Calculations on Cd2HgZnTe4 (Pm) with Stillinger-Weber (force field) yield a volume of 32.4 Å³ per atom.
Calculations on InAl4P4As (R3m) (+1% uniaxial strain along [1-100]) with DFT (PBEsol) yield a volume of 22.0 Å³ per atom.
Calculations on Al2Ga2PAs3 (Pmm2) with r2SCAN+SOC yield a volume of 22.2 Å³ per atom.
With DFT (PBEsol), we obtain for YScCTe (P63mc) a volume of 19.6 Å³ per atom.
Calculations on Ge2SSeTe2 (Imm2) with DFT (PBEsol) yield a volume of 23.6 Å³ per atom.
Calculations on K2NaSbO4 (I-4) with r2SCAN meta-GGA yield a volume of 18.1 Å³ per atom.
Calculations on YCo2Ge2 (I4/mmm) (-3% biaxial strain in the (001) plane) with DFT-LDA yield a volume of 14.5 Å³ per atom.
With rev-vdW-DF2, we obtain for α-ThSi2-type lanthanum disilicide a volume of 21.9 Å³ per atom.
With AM05, we obtain for CsNaOsO4 (I-4) (-0.5% biaxial strain in the (100) plane) a volume of 23.9 Å³ per atom.
Calculations on Ca4Mg2SSe5 (C2/m) with DFT-LDA yield a volume of 22.8 Å³ per atom.
Calculations on NaAlHfPbO6 (R3) with DFT-LDA yield a volume of 11.4 Å³ per atom.
With DFT (PBEsol), we obtain for VPt (P4/mmm) (+2% biaxial strain in the (001) plane) a volume of 14.1 Å³ per atom. In the lab, unstrained VPt (P4/mmm) shows a volume of 14.08 Å³/atom (diffraction).
Calculations on NaIn2GaCl4 (P2/m) with OFR2 yield a volume of 27.0 Å³ per atom.
With MACE-MPA-0 (machine-learned potential), we obtain for InCu3 (P-6m2) a volume of 15.4 Å³ per atom.
With HSE12s, we obtain for SrAuSi (I-4m2) a volume of 24.6 Å³ per atom.
With DFT (PBEsol), we obtain for TiRh2Al3 (P4/mmm) a volume of 14.1 Å³ per atom.